DFT results

Calculations on SSeZn2 (space group P3m1) with DFT (r2SCAN) yield a volume of 21.1 Å³ per atom.

With DFT (r2SCAN), we obtain for a configurationally random alloy of Dy1.5Gd0.5O3 (space group Ia-3) a volume of 15.1 Å³ per atom.

Calculations on BBrF4Pb (space group C2/m) with r2SCAN+rVV10 yield a volume of 18.2 Å³ per atom.

Calculations on a configurationally random alloy of Ag0.062Cd0.938S (space group P63mc) with r2SCAN+rVV10 yield a volume of 24.9 Å³ per atom.

Calculations on Gd2GeO5 (space group P21/c) with DFT (r2SCAN) yield a volume of 13.7 Å³ per atom.

With r2SCAN+rVV10, we obtain for a configurationally random alloy of Ca0.255Pb0.745S (space group Fm-3m) a volume of 25.5 Å³ per atom.

Calculations on a configurationally random alloy of Zr0.024Ge0.976O2 (space group P42/mnm) with DFT (r2SCAN) yield a volume of 9.4 Å³ per atom.

Calculations on a configurationally random alloy of Cu2Cd0.75Fe0.25GeSe4 (space group I-42m) with DFT (r2SCAN) yield a volume of 22.7 Å³ per atom.

In experiments on AsCuS (Pnma), the volume is 19.37 Å³/atom (diffraction). Calculations on lautite (AsCuS) (space group Pnma) with DFT (r2SCAN) yield a volume of 19.3 Å³ per atom.

With r2SCAN+U+rVV10, we obtain for SnVI4 (space group C2/m) a volume of 37.0 Å³ per atom.

With DFT (r2SCAN), we obtain for a configurationally random alloy of Y0.75Ca0.25Mn2Ge2 (space group I4/mmm) a volume of 18.3 Å³ per atom.

With DFT (r2SCAN), we obtain for Mn2NSiY (space group Cmcm) a volume of 14.2 Å³ per atom.

Calculations on a configurationally random alloy of ScSi0.767Ge0.233 (space group Cmcm) with DFT (r2SCAN) yield a volume of 18.3 Å³ per atom.

With r2SCAN+rVV10, we obtain for AgPuCl4 (space group C2/m) a volume of 26.9 Å³ per atom.

With DFT (r2SCAN), we obtain for FeO12P3Ti2 (space group R-3c) a volume of 12.2 Å³ per atom.

With r2SCAN+rVV10, we obtain for Cl6Cu2Ru (space group R-3) a volume of 20.6 Å³ per atom.

With DFT (r2SCAN), we obtain for InZr3N2 (space group P63/mmc) a volume of 15.6 Å³ per atom.

Calculations on a configurationally random alloy of Ba0.25Sr0.75NbO3 (space group Pm-3m) with DFT (r2SCAN) yield a volume of 13.3 Å³ per atom.

Calculations on a configurationally random alloy of Ti0.375V0.625O2 (space group Pmma) with r2SCAN+U (remark: The cell didn't keep the structure that is given, since the atoms of one kind of site moved 0.15 Å together, so its values are those of a distorted form) yield a volume of 10.1 Å³ per atom.

Calculations on Ca3Ga2P4 (space group C2/c) with DFT (r2SCAN) yield a volume of 22.3 Å³ per atom.

In experiments on HfTe5 (Cmcm), the volume is 32.95 Å³/atom (diffraction). With r2SCAN+rVV10, we obtain for HfTe5 (space group Cmcm) a volume of 33.6 Å³ per atom.

With r2SCAN+rVV10, we obtain for Sn2SeS3 (space group Pmn21) a volume of 24.0 Å³ per atom.

Calculations on cadmium diarsenide (space group I4122) with r2SCAN+rVV10 yield a volume of 24.9 Å³ per atom.

With r2SCAN+rVV10, we obtain for a configurationally random alloy of Si0.033Mo0.967Te2 (space group P63/mmc) a volume of 25.8 Å³ per atom.

Calculations on CP2V4 (space group P-62m) with DFT (r2SCAN) yield a volume of 11.7 Å³ per atom.

Calculations on a configurationally random alloy of La2Sb0.25Bi0.75 (space group I4/mmm) with r2SCAN+rVV10 yield a volume of 33.6 Å³ per atom.

Calculations on a configurationally random alloy of Zn0.5Mg0.5WO4 (space group P2/c) with DFT (r2SCAN) yield a volume of 10.9 Å³ per atom.

Calculations on a random alloy of Mg2Ge0.971C0.029 (space group Fm-3m) with DFT (r2SCAN) yield a volume of 21.3 Å³ per atom.

Calculations on a random alloy of MgGe0.5Si0.5As2 (space group I-42d) with DFT (r2SCAN) yield a volume of 24.0 Å³ per atom.

Calculations on O8SrV4 (space group C2/m) with r2SCAN+U yield a volume of 13.6 Å³ per atom.

Calculations on a random alloy of Ag0.5Cu1.5CdGeS4 (space group Pmn21) with DFT (r2SCAN) yield a volume of 20.5 Å³ per atom.

With DFT (r2SCAN), we obtain for Ga3InN4 (space group P-43m) a volume of 12.3 Å³ per atom.